NbGa3C6 (Pm-3m, #221)
functional: r2SCAN meta-GGA
net magnetic moment μ: 0.00 μ_B/atom

FeS (Pnma, #62)
functional: r2SCAN+rVV10
ΔEf: -0.49 eV per atom
measured: FeS (pyrrhotite-α): formation enthalpy = -100 kJ/mol, or -0.5182 eV/atom (298 K)

α-BiTaO4
functional: HSE06 hybrid DFT
average volume per atom: 13.9 A^3/atom
measured: volume = 13.72 Å³/atom (diffraction)

(001) Na6Li6Hf4Ti3S18 surface (P-1, #2)
functional: r2SCAN meta-GGA
specific surface energy: 0.28 J m⁻²

HfOSe (P2_13, #198)
functional: r2SCAN+rVV10
elastic shear modulus: 62 GPa
tensile modulus: 164 GPa

CdPo (P63mc)
functional: DFT (PBEsol)
B0: 36 GPa

TiSn3O5 (P2_1/c, #14)
functional: r2SCAN+rVV10
theoretical density: 5.81 g/cm³
formation energy with respect to competing phases: 66 meV/atom
cohesive energy: 5.32 eV per atom
electronic density of states at the Fermi level N(EF): 0.01 per eV per atom

Y2FeRuC2 (P4_2/mcm, #132)
functional: DFT (PBEsol)
theoretical density: 6.44 g/cm³
formation energy with respect to competing phases: 119 meV/atom
electronic density of states at the Fermi level N(EF): 0.61 per eV per atom

TiVN2 (P2/c, #13), double counting: following, kelvin: 600
functional: PBEsol+DMFT at 600 K
magnetic-ion PDOS normalized to the total DOS at the poorer DMFT gap edge (0 when the gap is absent or determined by a wide band): 0.00 %

Nb2MoO7 (C2/c, #15)
functional: r2SCAN+rVV10
remark: the magnetic order is undecided
net magnetic moment μ: 0.20 μ_B/atom

Mg2Si3(BF4)4F12 (P3)
functional: r2SCAN meta-GGA
net magnetic moment μ: 0.00 μ_B/atom

SrZnTe2 (Pmn21), no spin
functional: r2SCAN meta-GGA
ΔEf: -1.26 eV per atom

Ba3P2F4 (C222, #21)
functional: r2SCAN meta-GGA
theoretical density: 4.32 g/cm³
formation energy with respect to competing phases: 34 meV/atom
cohesive energy: 4.91 eV per atom

BaMnCrO6 (P-3m1)
functional: r2SCAN+U
average volume per atom: 15.2 A^3/atom

Pd3B (P6322)
functional: r2SCAN meta-GGA
theoretical density: 10.33 g/cm³
cohesive energy: 4.87 eV per atom
electronic density of states at the Fermi level N(EF): 0.343 per eV per atom
measured: Pd3B (Pnma): density = 10.925 g/cm³ (X-ray)

HfMoRu (P4mm, #99)
functional: r2SCAN meta-GGA
theoretical density: 12.62 g/cm³
formation energy with respect to competing phases: 156 meV/atom
cohesive energy: 6.52 eV per atom
electronic density of states at the Fermi level N(EF): 0.42 per eV per atom